Calculated properties

GGA-PBE run on CuMnP (P4/nmm), -1.2% uniaxial strain parallel to [100] finished: magnetic moment per atom = 0.00 μ_B/atom
r²SCAN run on hcp Ni (P63/mmc), (11-20)-plane biaxial strain: -2.4% finished: magnetic moment per atom = 0.70 μ_B/atom [experiment: unstrained Ni (fcc, Fm-3m): saturation moment per atom 0.61 μB (298 K)]
AM05 run on Co2Ni5Pt (P4/mmm) finished: magnetic moment per atom = 0.90 μ_B/atom
GGA-PBE run on NiPt (P2), -0.8% uniaxial strain parallel to [001] finished: magnetic moment per atom = 0.50 μ_B/atom [experiment: unstrained Ni0.5Pt0.5 (alloy, Fm-3m): saturation moment per atom 0.22 μB (average moment per atom)]